LDA run on YZrZn2 [P4/mmm] finished: density of states within about 0.4 eV of the Fermi energy = 0.802 states/eV per atom
optB88-vdW run on TiMo5 [Cmmm] finished: density of states within about 0.2 eV of the Fermi energy = 0.603 states/eV per atom
MS2 run on RbLaF4 [P4/mmm] (remark: doubtful) finished: electron band mass = 0.72 m0
GGA-PBEsol run on ordered GdCuGe0.5Sn0.5 [P-6m2] (remark: without LO-TO splitting) finished: highest Γ-point phonon frequency = 238 cm-1
HSE run on CaSc2SnO6 [R3], keeping the CaY2SnO6 lattice finished: calculated minimum direct energy gap = 4.718 eV
GGA-PBEsol run on VNi2Si2 [I4/mmm] finished: density of states within about 0.2 eV of the Fermi energy = 0.567 states/eV per atom, electron spin polarization in an energy window around E_F = -11.66 %, elastic modulus C11 = 198.3 GPa, elastic modulus C12 = 199.2 GPa, elastic modulus C13 = 152.3 GPa, elastic modulus C33 = 332.2 GPa
GGA-PBEsol run on CsAuF5 [C2/m] (remark: doubtful) finished: enthalpy of formation = -1.64 eV per atom
PET-OMAD-S (machine-learned potential) run on CaZnO2 [Pnma] finished: compression modulus = 109 GPa
rVV10 run on InAlO3 [C2/m] (remark: without LO-TO splitting) finished: highest Γ-point phonon frequency = 741 cm-1
r²SCAN run on ordered Fr3SeI0.5Br0.5 [P-6m2] finished: length of lattice vector a = 8.696 Å, unit-cell edge length c = 9.063 Å, density ρ = 4.764 g/cm3, mean nearest-neighbour distance = 3.618 Å, shortest Br nearest-neighbour distance = 4.349 Å, maximum distance from Br to its first-shell neighbors = 4.349 Å
GGA-PBEsol run on HfZnCuAl [F-43m] (remark: without LO-TO splitting) finished: highest Γ-point phonon frequency = 246 cm-1
HISS run on ZnWO4 [I41/a] finished: mean atomic volume = 11.2 Å^3/atom; vs measured: ZnWO4 (P2/c): volume = 11.07 Å³/atom (293 K, diffraction)
LDA run on W2AlSi3 [P4mm] finished: calculated band gap E_g = 0.00 eV
HISS+SOC run on W2Nb [Cmcm] finished: density of states within about 0.2 eV of the Fermi energy = 0.346 states/eV per atom
r²SCAN+rVV10 run on PbTaNbO6 [Cm] finished: mean atomic volume = 14.7 Å^3/atom
HSE run on GaAl4P5 [I-4m2], on the lattice of GaAl4As5 finished: calculated minimum direct energy gap = 2.508 eV
HSE06+D3 run on 3R-tungsten(IV) sulfide [R3m], strained +4.5% in shear between [11-20] and [0001] finished: calculated band gap E_g = 1.71 eV; vs measured: unstrained WS2 (3R, R3m): optical gap = 2.07 eV
r²SCAN run on Ca10CuAg [I4/mmm], -1.2% biaxial strain in the (110) plane finished: length of lattice vector a = 5.309 Å, unit-cell edge length c = 30.26 Å, density ρ = 2.229 g/cm3, mean nearest-neighbour distance = 3.439 Å, shortest Ag nearest-neighbour distance = 3.159 Å, maximum distance from Ag to its first-shell neighbors = 3.159 Å
PET-MAD-S 1.6 (machine-learned potential) run on SrPb2Se3 [P-3m1] finished: lowest zone-centre optic mode frequency (negative when imaginary) = 40.51 cm-1, average lattice thermal conductivity at room temperature = 1.069 W/(m·K), lattice thermal conductivity κ_⊥ (normal to c) at room temperature = 1.101 W/(m·K), lattice thermal conductivity parallel to c (300 K) = 1.006 W/(m·K), direction-averaged lattice contribution to the thermal conductivity at room temperature with every element isotopically pure = 1.071 W/(m·K)
MACE-MPA-0 (machine-learned potential) run on Rb2Sc2F4Br3Cl [I4mm] finished: mean atomic volume = 25.8 Å^3/atom
HISS+SOC run on Zr8FeNiCo2 [P422] finished: mean atomic volume = 18.5 Å^3/atom
GGA-PBEsol run on Zn2PCl2 [C2/m] finished: electron band mass = 0.37 m0
r²SCAN+D3(BJ) run on Y2H2SeS3 [Pm], +0.75% strain applied along the [010] axis finished: energy difference ΔE with respect to the unstrained lattice = 0.290 meV per atom, applied uniaxial stress (σ > 0 for tension) = 0.565 GPa
GGA-PBEsol run on LaZrAs2 [R-3m] finished: orientation-averaged ρλ product = 17.04 10⁻¹⁶ Ω m², ρ_0λ within the basal plane = 16.56 10⁻¹⁶ Ω m², (ρλ)_c = 18.10 10⁻¹⁶ Ω m², Voigt-Reuss-Hill Poisson ratio ν_VRH = 0.265, aggregate compressional wave velocity V_P = 5.033 km/s, shear sound speed (polycrystalline) = 2.847 km/s